First-principles data

Within r²SCAN+rVV10, InSbS2 (R3m, No. 160) ((0001) biaxial strain, ε = +1.5%) is found to have an a-axis lattice constant of 3.959 Å, a lattice constant c of 22.93 Å, a density of 4.811 g/cm3, an average nearest-neighbour interatomic distance of 2.787 Å, a shortest bond length from Sb to its first coordination sphere of 2.692 Å and a maximum distance from Sb to its first-shell neighbors of 2.872 Å. Within r2SCAN, cesium gold germanide (Cs3AuGe4) (Pmmn, No. 59) ((001) biaxial strain, ε = +1.2%) is found to have an a-axis lattice constant of 7.348 Å, a lattice constant b of 13.31 Å, a lattice constant c of 6.140 Å, a density of 4.903 g/cm3, an average nearest-neighbour interatomic distance of 2.981 Å and a shortest bond length from Ge to its first coordination sphere of 2.548 Å. Experiment gives Cs3AuGe4 (Pmmn) a = 7.179, b = 12.993, c = 6.122 Å (on the paper's own axes). chromium palladium telluride (Cr2PdTe6) (P-31m, No. 162) (+1% [11-20] uniaxial strain) was studied in rev-vdW-DF2, where its a-axis lattice constant equals 6.723 Å, its lattice constant c equals 5.770 Å, its density equals 7.124 g/cm3, its average nearest-neighbour interatomic distance equals 2.686 Å, its shortest bond length from Cr to its first coordination sphere equals 2.679 Å and its maximum distance from Cr to its first-shell neighbors equals 2.684 Å. In5AlP4Sb2 (Cm, No. 8) was studied in r2SCAN, where its a-axis lattice constant equals 22.26 Å, its lattice constant b equals 4.285 Å, its lattice constant c equals 7.404 Å, its density equals 4.827 g/cm3, its average nearest-neighbour interatomic distance equals 2.546 Å and its conventional unit-cell parameter β equals 109.3 deg.